Simulation summary

[PET-MAD-S 1.6 (machine-learned potential)] Ge2Si (space group I-4m2), +2% biaxial strain in the (110) plane, other dimensions held: ΔE vs. the undeformed cell = 8.703 meV atom⁻¹, average in-plane normal stress (+ tensile, − compressive) = 3.050 GPa
[SevenNet-0 (machine-learned potential)] platinum palladium nickel silicide (PtPdNi2Si4) (space group Pm), biaxially strained by -2% in the (010) plane: ΔE vs. the undeformed cell = 2.951 meV atom⁻¹, average in-plane normal stress (+ tensile, − compressive) = -1.727 GPa
[PET-OMat-S (machine-learned potential)] Ru2IrNiAl4 intermetallic (space group R-3m): lowest zone-center optical phonon frequency (negative if imaginary) = 142.9 cm-1
[PBEsol] ordered Sb2As3Ga0.5Al0.5 (space group P3m1): density of states within about 0.4 eV of the Fermi energy = 0.311 states/eV per atom
[PBEsol] InAlO3 (space group R32), -0.5% biaxial strain in the (0001) plane: unit-cell parameter a = 5.163 angstrom, c = 13.65 angstrom, ρ_calc = 6.004 g/cm^3, mean nearest-neighbour distance = 1.966 angstrom, distance from indium to the closest atom in its first coordination shell = 2.071 angstrom, longest In–neighbour distance in the first coordination sphere = 2.277 angstrom
[rSCAN] lead niobium tin oxide (Pb2NbSnO6) (space group P4mm): average volume per atom = 14 Å^3/atom
[PBE] barium hafnium titanium oxide (Ba3HfTi2O9) (space group Pmm2), biaxially strained by +0.8% in the (001) plane: average volume per atom = 14 Å^3/atom
[PBE+U] barium ruthenium iron oxide (Ba3RuFeO6) (space group R-3c): largest on-site spin moment = 3.830 Bohr magnetons
[PBE+U] CoSO4F (space group C2/c): net magnetization = 0.0 μB per atom
[WC] titanium chromium aluminum carbide (TiCrAlC) (space group P-3m1), biaxially strained by -1% in the (0001) plane: calculated electronic band gap = 0.0 eV
[PBEsol] W2HfSnS8 (space group C2/m): density of states within about 0.4 eV of the Fermi energy = 0.399 states/eV per atom
[HSE06@PBE] lutetium aluminum oxide (LuAl3O6) (space group R3): calculated smallest valence-to-conduction band gap at the same k-point = 7.229 eV
[PBE] CuNiCl4 (space group Cmmm), on the lattice of CuFeCl4: density of states within about 0.2 eV of the Fermi energy = 0.577 states/eV per atom, spin polarisation near the Fermi level = 76.32 %, largest on-site spin moment = 1.208 Bohr magnetons
[GFN1-xTB (tight binding)] C (space group Fd-3m), biaxially strained by +1.5% in the (001) plane: lowest zone-center optical phonon frequency (negative if imaginary) = 1288 cm-1
[PET-MAD-S 1.6 (machine-learned potential)] ordered CoGe0.25Si0.75 (space group R3), under 7.5 GPa: average volume per atom = 10 Å^3/atom
[PBEsol] scandium hafnium oxide (Sc2HfO5) (space group Cmc2_1), -3.6% [100] uniaxial strain, lateral dimensions fixed: calculated electronic band gap = 4.8 eV
[LDA] manganese nickel zinc germanide (Mn2Ni4ZnGe) (space group C2/m), +2.4% [001] uniaxial strain, lateral dimensions fixed: density of states within about 0.2 eV of the Fermi energy = 0.513 states/eV per atom, spin polarisation near the Fermi level = -5.18 %, largest on-site spin moment = 3.499 Bohr magnetons
[HSE06] Sn3SSe3Te2, sheet (remark: doubtful): ionization potential = 6.0 eV
[PBEsol] La2MnCoSi2 (space group P-4m2), +1.2% uniaxial strain along [110]: average volume per atom = 19 Å^3/atom
[PBE] zinc-blende GaN (space group F-43m) (remark: without LO-TO splitting): highest Γ-point phonon frequency = 518 cm-1; vs experiment: highest zone-centre phonon = 552 cm⁻¹
[LDA] ordered NiSe0.5S0.5 (space group P-6m2), shear strain of +3.6% between the [1-100] and [0001] directions (remark: doubtful: the average over energy may be far from the value at the Fermi level itself, and can even change the other way): density of states within about 0.2 eV of the Fermi energy = 0.599 states/eV per atom
[rigid-ion Morse (force field)] cubic BaSnO3 (space group Pm-3m): average volume per atom = 14 Å^3/atom; vs experiment: volume = 13.87 Å³/atom (diffraction)
[PBE] ilmenite-type MgTiO3, uniaxial strain ∥ [11-20]: -2% (remark: doubtful): reciprocal of the direction-averaged inverse hole effective mass = 1.820 m0
[GW (G0W0 from PBE)] indium sulfide (InS) (space group C2/m): calculated electronic band gap = 1.3 eV; vs experiment: InS (β, orthorhombic, Pnnm): band gap = 2.07 eV (indirect)